[PW91] SrRuO3 (space group I4/mcm, tetragonal), (001) plane strained biaxially by -2.4%: net magnetization = 0.34 μB/atom; vs observed: unstrained SrRuO3 (orthorhombic distorted perovskite (GdFeO3 type), Pnma): saturation moment per atom 0.28 μB (high-field magnetization)
[PBE+U] K4MnAuO5 (space group Cmcm, orthorhombic): net magnetization = 0.36 μB/atom